First-principles data

CdHgSSe in R3m, (11-20) surface, 8.5 Å film / MS2 / ionization potential: 5.8 eV
monteponite (CdO), (001)-oriented surface, 18.8 Å film / DFT (LDA) (remark: doubtful) / work function: 5.3 eV
L12 Pt₃Ni(111) surface in Pm3̄m, 6.7 Å film / SevenNet-0 (machine-learned potential) (remark: not the ground state) / surface energy: 1.7 J/m²
Ti₈C₅ in R3̄m, neutral C vacancy (site 3 of 3), 26-atom cell / DFT-PBE / density of states within about 0.4 eV of the Fermi level: 0.568 states/eV per atom
Zr₂N in P4₂/mnm, neutral N vacancy, 24-atom cell / DFT-PBEsol / mean outward shift of the defect site's first shell of neighbours: 0.048 Å / largest shift of a host atom: 0.081 Å
CuZnAsBr in R3m, sheet, 1 layer / PBE+D3(BJ) (remark: doubtful) / work function: 5.0 eV
PbBr2 in R-3m / rVV10 / volume: 36 Å³ per atom [experiment: PbBr2 (Pnma): volume = 30.34 Å³/atom (diffraction)]
ordered In₀.₅Ga₀.₅P₀.₅As₀.₅ in Cm / DFT-PBEsol / energy of formation: -0.2 eV per atom